We ran MACE-MPA-0 (machine-learned potential) on HfRh4In2Si (space group P4/mmm) and found that its lowest optical-branch frequency at the BZ center (negative for an imaginary mode) is 70.92 1/cm.
We ran GGA-PBEsol on PtHfSr2O6 (space group C2/m) (remark: doubtful) and found that its conduction-band effective mass is 0.48 m0.
When Hg2Cd2MgS5 (space group R3m) (at 8 GPa) is calculated with WC, the calculated VBM–CBM gap is 0.73 eV.
When AgPd2 (space group I4/mmm) is calculated with rMS-RPBEl, the calculated VBM–CBM gap is 0.00 eV.
When FeSrBa2S6 (space group I4/m) is calculated with r²SCAN+SOC, the calculated VBM–CBM gap is 0.00 eV.
We ran GFN1-xTB (tight binding) on WTiS2Se2 (space group P-3m1) (remark: doubtful: it relaxed to a cell whose proportions differ from the given one's by over 8%) and found that its mean atomic volume is 17.6 A^3/atom.
We ran GGA-PBEsol on Al2CoW2Nb (space group Pmma) (remark: without LO-TO splitting) and found that its highest-frequency Γ mode without LO–TO splitting is 392 1/cm.
We ran HSE06 on MgAuZn2Ge (space group I4mm) and found that its mean atomic volume is 18.0 A^3/atom.
When ZrHf2Sr2O8 (space group C2/m) (on the lattice of Ba2Hf2ZrO8) is calculated with GW (G₀W₀@r²SCAN), the calculated VBM–CBM gap is 5.95 eV.
When triclinic WCuO4 (-1.2% biaxial strain in the (001) plane) is calculated with r²SCAN, the longest W bond length in the first coordination shell is 2.168 Å and the perpendicular strain ε⊥ along the (001) normal is 1.253 %.
In experiments on BaCu3O4 (Cmmm), a = 5.5, b = 10.98, c = 3.92 Å (diffraction, on the paper's own axes). We ran r²SCAN on BaCu3O4 (space group Cmmm) (-1.5% uniaxial strain along [100]) (remark: doubtful: the cells may be in different spin or electronic states, so their differences needn't come from the stated change) and found that its lattice constant b is 11.06 Å, its lattice constant c is 3.972 Å, its density ρ is 5.452 g/cm^3, its mean distance to the closest neighbouring atom is 2.026 Å, its shortest Cu–neighbor distance in the first coordination shell is 1.907 Å and its longest Cu bond length in the first coordination shell is 1.955 Å.
When AuScBa2O6 (space group Fm-3m) is calculated with TPSS, the calculated VBM–CBM gap is 1.50 eV.
When PtRh2Mo (space group Pmm2) (+1.5% uniaxial strain along [010]) is calculated with r²SCAN, the DOS within ~0.2 eV of EF is 1.040 states/eV per atom, the average Fermi velocity is 3.677 10⁵ m/s, the strain energy is 3.754 meV per atom and the uniaxial stress (tension positive) is 5.454 GPa.
We ran r²SCAN-L on Pd2TiZrSi2 (space group R3m) (+2.4% biaxial strain in the (11-20) plane) and found that its mean atomic volume is 18.3 A^3/atom.
When PtCd2SSe2 (space group P-3m1) is calculated with WC, the optical reflectivity at a wavelength of 589 nm is 44.55 %, the refractive index n (λ = 589 nm) is 3.491, the absorption index k at 589 nm is 2.239, the refractive index n (λ = 193 nm) is 1.190 and the absorption index k at 193 nm is 1.730.
We ran TASK on Zn3HgS4 (space group P3m1) (+2% biaxial strain in the (0001) plane) and found that its conduction-band effective mass is 0.23 m0.
We ran rev-vdW-DF2 on Sc2S (space group P-3m1) and found that its heat of formation is -1.33 eV per atom.
When AsOF (space group P21) (+0.5% biaxial strain in the (010) plane) is calculated with HSE12, the calculated VBM–CBM gap is 5.47 eV.
When Ni9Rh2Cr (space group P4/mmm) is calculated with LDA (remark: doubtful), the isotropic aggregate VS is 3.329 km/s and the Debye temperature from elastic constants is 503.9 K.
In experiments on ScYO3 (amorphous), the band gap is 6.0 eV (film). When perovskite ScYO3 (-3% uniaxial strain along [001]) is calculated with r²SCAN, the calculated VBM–CBM gap is 5.14 eV.
When ScNiLiAl (space group F-43m) is calculated with GGA-PBEsol, the DOS within ~0.2 eV of EF is 0.942 states/eV per atom, the average Fermi velocity is 2.510 10⁵ m/s, the arithmetic mean of the Voigt and Reuss shear moduli is 54.88 GPa, the Hill-averaged Young's modulus is 137.9 GPa, the c11 is 155.8 GPa and the c12 is 63.69 GPa.
We ran GGA-PBEsol on BiLiCa (space group P4/nmm) (remark: doubtful) and found that its conduction-band effective mass is 0.83 m0.
When FeC4N6 (space group P42/mnm) is calculated with SCAN+rVV10, the hole effective mass (harmonic mean over directions) is 1.354 m0.
We ran r²SCAN on CsAgF6 (space group R-3) (remark: doubtful) and found that its conduction-band effective mass is 4.04 m0.